formula & space group & system & theory & mean atomic volume [Å³ per atom] & experiment \\
\hline
GeMg$_{4}$O$_{8}$Si & #216 & - & PBEsol & 9.8 & - \\
AlNbO$_{4}$ & #115 & - & PBEsol & 9.7 & - \\
rock-salt SbY & #225 & under an applied pressure of 1.5 GPa & PBEsol & 28.0 & SbY (Fm-3m) at ambient pressure: volume = 29.28 Å³/atom (diffraction) \\
TiMoS4 & P-6m2 & - & LDA & 17.2 & - \\
AsGa$_{2}$Sb & #156 & +2% (0001) biaxial strain & PET-OMAD-S (machine-learned potential) & 26.4 & - \\
In$_{2}$LiPt & #225 & - & rSCAN & 17.6 & - \\
c-Na$_{3}$S$_{4}$Sb & - & - & r2SCAN & 23.0 & Na3S4Sb (P-421c): volume = 23.39 Å³/atom (diffraction) \\
Al$_{4}$InSb$_{5}$ & #8 & - & PET-OMat-S (machine-learned potential) & 31.4 & - \\
YMnGe3 & Cmmm, no. 65 & - & PBE & 19.2 & - \\
NbO$_{4}$V & #115 & - & PBEsol & 9.8 & - \\
CuAu-ordered InGaP2 & P-4m2 & - & revPBE+D3(BJ) & 22.5 & - \\
Mo$_{3}$O$_{12}$W & #6 & - & rev-vdW-DF2 & 12.7 & - \\
C$_{5}$Hf$_{2}$NbTi$_{2}$ & #160 & -1.5% (0001) biaxial strain & MACE-MPA-0 (machine-learned potential) & 11.2 & - \\
Ir$_{3}$V & #139 & - & CHGNet 0.3.0 (machine-learned potential) & 14.1 & Ir3V (Pm-3m): volume = 13.85 Å³/atom (diffraction) \\
Al$_{2}$GaInSb$_{4}$ & #8 & - & PBEsol & 30.2 & - \\
ThCr2Si2-type Ir$_{2}$Si$_{2}$Y & - & under an applied pressure of 9 GPa & PBE & 15.9 & Ir2Si2Y (P4/nmm) at ambient pressure: volume = 16.12 Å³/atom (293 K, diffraction) \\
HfO$_{7}$Si$_{2}$Zn & #5 & - & PBE & 11.8 & - \\
In2GaAlS6 & P-6m2 & at p = 4 GPa & PBEsol & 19.8 & - \\
Al$_{3}$B$_{5}$N$_{8}$ & #8 & - & r2SCAN & 7.5 & - \\
Ag$_{2}$MnO$_{4}$Si & #164 & - & PBE+D3(BJ) & 12.8 & - \\
B$_{4}$LaRu$_{6}$Th & #191 & -3% (10$\bar{1}$0) biaxial strain & r2SCAN & 13.1 & - \\
GaSc3N4 & P-43m & - & PBEsol & 13.5 & - \\
InN$_{5}$Sc$_{3}$Y & #8 & -1% (010) biaxial strain & PET-OMAD-S (machine-learned potential) & 11.9 & - \\
WP2 & I4/mmm & - & r²SCAN+D3(BJ) & 13.4 & WP2 (Cmc21): volume = 14.64 Å³/atom (diffraction) \\
AlIn$_{2}$N$_{3}$ & #71 & - & PBEsol & 11.2 & - \\
AgCsI$_{6}$Pb$_{2}$ & #123 & - & PBEsol & 46.7 & - \\
Cr$_{3}$Mo$_{2}$N$_{6}$W & #8 & - & SevenNet-l3i5 (machine-learned potential) & 9.3 & - \\
brookite O$_{2}$Ti & - & - & LDA & 10.4 & volume = 10.72 Å³/atom (diffraction) \\
AlCuF$_{6}$Mn & #163 & - & PBE+U & 12.1 & - \\
CSi$_{3}$ & #160 & - & PBEsol & 14.3 & - \\
akimotoite (MgO$_{3}$Si) & #148 & - & SevenNet-0 (machine-learned potential) & 9.1 & volume = 8.75 Å³/atom (diffraction) \\
K2PbSnCl6 & P4/mmm & - & r²SCAN+rVV10 & 34.2 & - \\